Simulation summary

Calculations on MgIn7Si4F24 (space group P-43m) with PBE0 yield a magnetic moment per atom of 0.00 μB per atom.

Calculations on orthorhombic C4MnSc3 (space group Immm) with r2SCAN meta-GGA yield a magnetic moment per atom of 0.00 μB per atom.

Calculations on Ba2La2Se5 (space group Cmce) with r²SCAN+rVV10 yield a magnetic moment per atom of 0.00 μB per atom.

With r2SCAN meta-GGA, we obtain for cubic Ni3Sb4Zr3 (space group I-43d) a magnetic moment per atom of 0.00 μB per atom.

With r²SCAN+rVV10, we obtain for Zr3Nb2Ge3 (space group P63/mcm) a magnetic moment per atom of 0.00 μB per atom.

Calculations on D022 Pt3V with r2SCAN meta-GGA yield a magnetic moment per atom of 0.00 μB per atom. As measured, it has a saturation moment per atom of 0.025 μB (4.2 K, high-field magnetization to 150 kOe).

With r2SCAN meta-GGA, we obtain for hexagonal Mg9Sn5 (space group P63/m) a magnetic moment per atom of 0.00 μB per atom.

With r2SCAN meta-GGA, we obtain for monoclinic AlBi8Lu7O32 (space group C2) a magnetic moment per atom of 0.00 μB per atom.

With r²SCAN+rVV10, we obtain for orthorhombic Ga2SrTe4 (space group Cccm) a magnetic moment per atom of 0.00 μB per atom.

Calculations on Zr2BN (space group I41/amd) with r2SCAN meta-GGA yield a magnetic moment per atom of 0.00 μB per atom.

Calculations on hexagonal AlInO3 (space group P63/mmc) with r²SCAN+rVV10 yield a magnetic moment per atom of 0.00 μB per atom.

Calculations on tetragonal B2CoFe4P (space group I4/mcm) with r2SCAN meta-GGA yield a magnetic moment per atom of 1.17 μB per atom. In experiments on B2CoFe4P (alloy, tetragonal Cr5B3 type, I4/mcm), the saturation moment per atom is 0.8387 μB (5 K, SQUID magnetometry).

Calculations on monoclinic AgF6O2SbTe (space group P21/c) with r2SCAN meta-GGA yield a magnetic moment per atom of 0.00 μB per atom.

Calculations on orthorhombic GeO8Ti3 (space group C222) with HSEsol yield a magnetic moment per atom of 0.00 μB per atom.

With HSE06 hybrid DFT, we obtain for Ca4AsI5 (space group C2/m) a magnetic moment per atom of 0.00 μB per atom.

Calculations on InGa2Te3 (space group C2/m) with HSE06 hybrid DFT yield a magnetic moment per atom of 0.00 μB per atom.

With r2SCAN meta-GGA, we obtain for AgMgGaTe3 (space group Cm) a magnetic moment per atom of 0.00 μB per atom.

With r2SCAN meta-GGA, we obtain for Nd2S3 (space group Pnma) (remark: 4f moments left out) a magnetic moment per atom of 0.00 μB per atom.

With r2SCAN meta-GGA, we obtain for triclinic Cs7RbMg4(SeO4)8·24H2O (space group P1) a magnetic moment per atom of 0.00 μB per atom.

Calculations on rhombohedral CuPSnTe (space group R3m) with r²SCAN+rVV10 yield a magnetic moment per atom of 0.00 μB per atom.

Calculations on orthorhombic AgAlPr (space group Pnma) with r2SCAN meta-GGA (remark: 4f moments left out) yield a magnetic moment per atom of 0.00 μB per atom.

Calculations on monoclinic Al2P4Sr3 (space group C2/c) with r²SCAN+rVV10 yield a magnetic moment per atom of 0.00 μB per atom.

With r2SCAN meta-GGA, we obtain for ScNi4H4 (space group I4/m) a magnetic moment per atom of 0.00 μB per atom.

With r2SCAN meta-GGA, we obtain for orthorhombic AlMgO5P (space group Pnnm) a magnetic moment per atom of 0.00 μB per atom.